- W2Si3O12 (P1, #1): DFT-r2SCAN density 4.31 g/cm³, energy above competing phases 31 meV/atom, cohesive energy 6.42 eV/atom
- Mg3Zr12N16 (R-3m): DFT-r2SCAN least plasma energy over polarisations 1.39 eV, ratio of the second-greatest to the greatest of the three principal plasma energies 1, share of sunlight that a flat surface absorbs 64 %, transmittance of daylight through a film 10 nm thick 63 %, plasmonic quality −ε1/ε2 at 633 nm 0.00, reflectance at 633 nm 28 %
- Ca4Al2Ge2O10(O2) (P1, #1), (1-10) slab: r2SCAN+rVV10 surface energy 1.33 J/m²
- ordered Mg0.125Zn0.875O (P3m1, #156): DFT-HSE06 lattice thermal conductivity along a at 300 K by the Boltzmann equation in HSE06 33.28 W/(m K), lattice thermal conductivity along b at 300 K by the Boltzmann equation in HSE06 33.28 W/(m K), lattice thermal conductivity along c at 300 K by the Boltzmann equation in HSE06 37.09 W/(m K), free path beyond which half of the heat is carried at 300 K by the Boltzmann equation in HSE06 206.7 nm, mean lattice thermal conductivity with one isotope of each element at 300 K by the Boltzmann equation in HSE06 37.27 W/(m K), share of the heat-carrying phonons' scattering that is by four-phonon collisions at 300 K by the Boltzmann equation in HSE06 8.0 %
- WSb2O6 (Pc): DFT-r2SCAN net magnetic moment 0.00 μB per atom
- CdZnBr4 (I41cd): r2SCAN+rVV10 net magnetic moment 0.00 μB per atom
- double perovskite Ca2FeWO6: r2SCAN+U free path beyond which half of the heat is carried at 300 K by the Boltzmann equation in r2SCAN+U 20.8 nm, share of the heat-carrying phonons' scattering that is by four-phonon collisions at 300 K by the Boltzmann equation in r2SCAN+U 5.6 %
- ZrPd2Pt (Cmcm, #63): DFT-r2SCAN volume 16.2 Å³ per atom
- Li3NbO4 (I-43m): r2SCAN+rVV10 calculated band gap 4.45 eV
- Al2O3 (aluminum oxide) (C2/m, #12): a learned potential, at 300 K with vibrations, on a structure that the potential relaxed and DFT didn't volume at 300 K with vibrations by a learned potential 9.36 Å³ per atom [experiment: Al2O3 (R-3c): volume = 8.50 Å³/atom (diffraction)]
- BS (boron monosulfide) (I4/m, #87): DFT-r2SCAN static dielectric constant 6.7
- LiIrMo3O8 (P63mc), (0001) surface: r2SCAN+U (remark: may be polar) surface energy 1.60 J/m²
- Si14CP12H4 (Cm, #8): DFT-r2SCAN formation energy -0.14 eV per atom
- CsGaP2 (P212121): DFT-r2SCAN volume 27.9 Å³ per atom
- ScMn6Si6 (P6/mmm, #191): DFT-r2SCAN volume 13.0 Å³ per atom
- TiNb2 (P21/m, #11), (11-1) slab: r2SCAN+rVV10 surface energy 2.43 J/m²